First-principles data

## K5AgBi2 intermetallic (R-3m, No. 166)
r2SCAN+rVV10 results
atomic volume: 38.1 Å³/atom

## strontium cobalt rhodium oxide (Sr2CoRhO6) (C2/m, No. 12)
r2SCAN+U results
atomic volume: 11.9 Å³/atom

## TaMoNi14 intermetallic (P4/mmm, No. 123)
r2SCAN results
atomic volume: 11.2 Å³/atom

## Y2CuAu3 intermetallic (P4mm, No. 99)
r2SCAN results
atomic volume: 20.1 Å³/atom

## K3Yb(BO3)2 (Pnnm, No. 58)
r2SCAN results
atomic volume: 14.4 Å³/atom

## BaMg intermetallic (Imma, No. 74)
r2SCAN results
atomic volume: 41.1 Å³/atom

## gallium tin antimonide (GaSn2Sb) (I-42d, No. 122)
r2SCAN+rVV10 results
atomic volume: 31.9 Å³/atom

## Ba2HoRuO6 (Fm-3m)
r2SCAN results
atomic volume: 14.5 Å³/atom
measured: volume 14.51 Å³/atom (diffraction)

## francium manganese hydride (Fr3MnH6) (Fm-3m, No. 225)
r2SCAN results
atomic volume: 21.2 Å³/atom

## Y2MgNi intermetallic (P4/mmm, No. 123)
r2SCAN results
atomic volume: 23.5 Å³/atom

## Ni6Rh2Pt (C2/m)
r2SCAN results
atomic volume: 12.0 Å³/atom

## hafnium cobalt silicide (HfCoSi3) (Cmmm, No. 65)
r2SCAN results
atomic volume: 14.6 Å³/atom

## CH6BeBr3P (Pc, No. 7)
r2SCAN+rVV10 results
atomic volume: 15.7 Å³/atom

## vanadium manganese arsenide (VMnAs2) (P-3m1, No. 164)
r2SCAN results
atomic volume: 16.7 Å³/atom

## C2H8Cl6CuNZr (P2_1/c, No. 14)
r2SCAN+rVV10 results
atomic volume: 14.7 Å³/atom
measured: volume 15.15 Å³/atom (293 K, diffraction)

## KPb intermetallic (I4_1/acd, No. 142)
r2SCAN results
atomic volume: 40.1 Å³/atom
measured: volume 39.21 Å³/atom (diffraction)

## lanthanum nickel silicide (La3Ni2Si3) (Cmcm, No. 63)
r2SCAN results
atomic volume: 21.9 Å³/atom

## lanthanum chromium carbide (La2Cr2C3) (C2/m, No. 12)
r2SCAN results
atomic volume: 14.9 Å³/atom

## Tl3ScSb2S6 (C2/m)
r2SCAN+rVV10 results
atomic volume: 24.6 Å³/atom

## Ca3Cu4Sn4 intermetallic (C2/m, No. 12)
r2SCAN results
atomic volume: 22.7 Å³/atom

## cesium plutonium hafnium selenide (Cs2Pu2HfSe6) (C2/m, No. 12)
r2SCAN+rVV10 results
atomic volume: 34.1 Å³/atom

## AgS (P63/mmc)
r2SCAN results
atomic volume: 22.1 Å³/atom

## lithium ytterbium tantalum fluoride (Li2YbTaF8) (I-4, No. 82)
r2SCAN results
atomic volume: 11.4 Å³/atom

## La3ON2 (P-3m1, No. 164)
r2SCAN results
atomic volume: 18.1 Å³/atom

## potassium thallium gallium bromide (KTlGa2Br8) (R-3, No. 148)
r2SCAN+rVV10 results
atomic volume: 33.2 Å³/atom

## Ba3In4Sn4 intermetallic (Immm, No. 71)
r2SCAN results
atomic volume: 32.9 Å³/atom

## Sc4Rh2CuIn (R-3m)
r2SCAN results
atomic volume: 18.1 Å³/atom

## Y2AgZn2 intermetallic (C2/m, No. 12)
r2SCAN results
atomic volume: 22.0 Å³/atom

## Fe3Pd6Au intermetallic (P2_1/m, No. 11)
r2SCAN results
atomic volume: 14.7 Å³/atom

## C14H12F2N6O2S (P-1, No. 2)
r2SCAN+rVV10 results
atomic volume: 9.9 Å³/atom

## Na2AgSbCl6 (R3, No. 146)
r2SCAN+rVV10 results
atomic volume: 25.2 Å³/atom

## indium tungsten oxide (InWO4) (Cmmm, No. 65)
r2SCAN+U results
atomic volume: 12.1 Å³/atom